Lattice constant c: calculated and measured

K4HgP2 (R-3m). Calculations give 27.13 Å with r²SCAN, 27.29 Å with GGA-PBE and 26.9 Å with GGA-PBEsol. Measurements give 26.977 Å (single crystal, single-crystal X-ray diffraction).

tau-MnAl (P4/mmm). Calculations give 3.624 Å with r²SCAN and 3.498 Å with GGA-PBE. Measurements give 3.608 Å (powder, synchrotron X-ray diffraction) and 3.54 Å (τ, tetragonally distorted CsCl type).

hexagonal Nb5Si3. Calculations give 5.221 Å with GGA-PBEsol, 5.246 Å with r²SCAN, 5.196 Å with DFT-LDA and 5.273 Å with GGA-PBE. Measurements give 5.238 Å (D8_8), 5.248 Å (γ, Mn5Si3 type (D88)) and 5.227 Å (Mn5Si3 type, Nowotny phase).

K3Au3Sb2 (R-3m). Calculations give 21.57 Å with GGA-PBEsol and 21.79 Å with GGA-PBE. Measurements give 21.52 Å (diffraction).

O3-NaRhO2. Calculations give 15.27 Å with r²SCAN and 15.23 Å with GGA-PBEsol. Measurements give 15.527 Å (diffraction).

Ag6Mo2O7F3Cl (P3m1). Calculations give 5.909 Å with r²SCAN and 5.785 Å with GGA-PBEsol. Experiment gives 5.919 Å (diffraction).

BaLaCo2O6 (P4/mmm). Calculations give 7.566 Å with GGA-PBEsol. In the lab it is 7.716 Å (X-ray powder diffraction).

stannite Cu2ZnGeS4. Calculations give 10.54 Å with GGA-PBEsol, 10.73 Å with HSE and 10.62 Å with r²SCAN. Measurements give 10.513 Å (stannite, 300 K) and 10.54 Å (reported as stannite, Cu/Zn disorder likely, X-ray diffraction).